Sr2ZrTiO6 in P4/mmm by DFT-PBE -> crystallographic density Dx 5.073 g/cm^3, avg. NN distance rNN 2.155 Å, lattice parameter a 4.076 Å, cell parameter along the c axis 8.083 Å, average of the 12 shortest interatomic distances from the Sr site 2.875 Å
tetragonal Ca2 Fe1 O6 Ta1 in I4/m by DFT-PBE (remark: not the ground state) -> crystallographic density Dx 5.658 g/cm^3, avg. NN distance rNN 2.084 Å, lattice parameter a 5.518 Å, cell parameter along the c axis 7.961 Å, average of the 6 shortest interatomic distances from the Fe site 2.025 Å
monoclinic scandium tantalate in P2_1/c by DFT-r2SCAN -> crystallographic density Dx 6.714 g/cm^3, avg. NN distance rNN 1.994 Å, lattice parameter a 5.719 Å, lattice constant b 4.784 Å, cell parameter along the c axis 5.688 Å, lattice angle β of the conventional cell 112.9 °
hexagonal thallium bismuth sulfide in P6_3/mmc by DFT-PBEsol -> crystallographic density Dx 7.588 g/cm^3, avg. NN distance rNN 2.903 Å, lattice parameter a 4.063 Å, cell parameter along the c axis 14.61 Å, average of the 6 shortest interatomic distances from the Bi site 2.826 Å
Al4AsPSb2 in Pm by DFT-PBE -> crystallographic density Dx 3.666 g/cm^3, avg. NN distance rNN 2.490 Å, lattice parameter a 5.890 Å, lattice constant b 4.187 Å, cell parameter along the c axis 8.401 Å, lattice angle β of the conventional cell 90.02 °
tetragonal Cl4 F2 Na3 Sc1 in I4/mmm by DFT-r2SCAN -> crystallographic density Dx 1.637 g/cm^3, avg. NN distance rNN 2.347 Å, lattice parameter a 8.584 Å, cell parameter along the c axis 8.087 Å, average of the 3 shortest interatomic distances from the Cl site 2.631 Å
β-AlGaO3 by DFT-PBEsol -> crystallographic density Dx 4.758 g/cm^3, avg. NN distance rNN 1.808 Å, lattice parameter a 12.11 Å, lattice constant b 3.000 Å, cell parameter along the c axis 5.718 Å, lattice angle β of the conventional cell 103.5 °
monoclinic HZO in Cm by DFT-PBEsol -> crystallographic density Dx 6.376 g/cm^3, avg. NN distance rNN 1.994 Å, lattice parameter a 13.14 Å, lattice constant b 3.961 Å, cell parameter along the c axis 6.989 Å, lattice angle β of the conventional cell 107.1 °
orthorhombic Mo1 W2 in Fmmm by DFT-PBEsol -> crystallographic density Dx 16.44 g/cm^3, avg. NN distance rNN 2.725 Å, lattice parameter a 3.148 Å, lattice constant b 4.451 Å, cell parameter along the c axis 13.37 Å, average of the 8 shortest interatomic distances from the Mo site 2.725 Å
tetragonal Cs3 Nb1 O8 in I-42m by DFT-PBE -> crystallographic density Dx 4.266 g/cm^3, avg. NN distance rNN 1.932 Å, lattice parameter a 7.516 Å, cell parameter along the c axis 8.538 Å, mean distance between the Cs site and its first-shell neighbors 3.279 Å; vs observed: a = 7.395 Å (powder X-ray diffraction)
rhombohedral B2 Ta1 Ti1 in R-3m by DFT-PBE -> crystallographic density Dx 8.745 g/cm^3, avg. NN distance rNN 2.277 Å, lattice parameter a 3.232 Å, cell parameter along the c axis 15.77 Å, average of the 6 shortest interatomic distances from the B site 2.282 Å
monoclinic Hf1 N4 Si2 in Cc by DFT-PBE -> crystallographic density Dx 6.321 g/cm^3, avg. NN distance rNN 1.769 Å, lattice parameter a 6.270 Å, lattice constant b 9.691 Å, cell parameter along the c axis 5.725 Å, lattice angle β of the conventional cell 118.6 °
tetragonal Mg1 O4 Sn3 in P4mm by PBE+D3(BJ) -> crystallographic density Dx 5.342 g/cm^3, avg. NN distance rNN 2.146 Å, lattice parameter a 3.870 Å, cell parameter along the c axis 9.224 Å, average of the 4 shortest interatomic distances from the Mg site 1.984 Å
trigonal C1 Ga2 S1 in P3m1 by DFT-PBE -> crystallographic density Dx 4.505 g/cm^3, lattice parameter a 3.537 Å, cell parameter along the c axis 6.243 Å
tetragonal Cu1 O4 Sn3 in P4mm by rVV10 -> crystallographic density Dx 5.800 g/cm^3, avg. NN distance rNN 2.156 Å, lattice parameter a 3.884 Å, cell parameter along the c axis 9.180 Å, average of the 4 shortest interatomic distances from the Cu site 1.975 Å
tetragonal Al2 O6 Sc1 Y1 in P4/mmm by DFT-PBEsol -> crystallographic density Dx 4.838 g/cm^3, avg. NN distance rNN 1.970 Å, lattice parameter a 3.653 Å, cell parameter along the c axis 7.302 Å, average of the 12 shortest interatomic distances from the Sc site 2.569 Å
PdTiGe in P4/nmm by DFT-PBE -> crystallographic density Dx 7.729 g/cm^3, avg. NN distance rNN 2.613 Å, lattice parameter a 3.806 Å, cell parameter along the c axis 6.731 Å, average of the 12 shortest interatomic distances from the Ti site 2.776 Å
WMoO6 in P4/nmm, P4/nmm order with 33% unlike pairs by DFT-PBEsol -> crystallographic density Dx 5.596 g/cm^3, avg. NN distance rNN 1.811 Å, lattice parameter a 5.287 Å, cell parameter along the c axis 7.978 Å
trigonal lanthanum digermanide in P-3m1 by DFT-PBEsol -> crystallographic density Dx 6.790 g/cm^3, avg. NN distance rNN 2.750 Å, lattice parameter a 4.352 Å, cell parameter along the c axis 4.236 Å, average of the 6 shortest interatomic distances from the La site 3.164 Å; vs observed: LaGe2 (α-ThSi2 type, I41/amd): density = 7.059 g/cm³ (pycnometric)
rhombohedral Bi1 Ge1 S4 Sb1 in R3m by rev-vdW-DF2 -> crystallographic density Dx 5.274 g/cm^3, avg. NN distance rNN 2.682 Å, lattice parameter a 3.910 Å, cell parameter along the c axis 37.92 Å, mean distance between the S site and its first-shell neighbors 2.823 Å
rhombohedral Al1 O3 V1 in R3c by DFT (LDA) -> crystallographic density Dx 4.660 g/cm^3, avg. NN distance rNN 1.869 Å, lattice parameter a 4.853 Å, cell parameter along the c axis 13.20 Å, average of the 6 shortest interatomic distances from the V site 1.977 Å
orthorhombic As2 Ga1 In3 Sb2 in Pmm2 by DFT-PBEsol -> crystallographic density Dx 5.606 g/cm^3, avg. NN distance rNN 2.644 Å, lattice parameter a 4.377 Å, lattice constant b 4.395 Å, cell parameter along the c axis 12.43 Å, average of the 4 shortest interatomic distances from the Sb site 2.751 Å
SnPtS4 in C2/m, at 3 GPa by PBE+D3(BJ) -> crystallographic density Dx 6.499 g/cm^3, avg. NN distance rNN 2.350 Å, average of the 6 shortest interatomic distances from the Sn site 2.664 Å
aragonite-type barium carbonate by DFT-PBEsol -> crystallographic density Dx 4.405 g/cm^3, avg. NN distance rNN 1.580 Å, lattice parameter a 6.334 Å, lattice constant b 5.292 Å, cell parameter along the c axis 8.878 Å, average of the 12 shortest interatomic distances from the Ba site 2.887 Å; vs observed: density = 4.29 g/cm³ (witherite, specific gravity), a = 6.434, b = 5.316, c = 8.906 Å (diffraction, on the paper's own axes)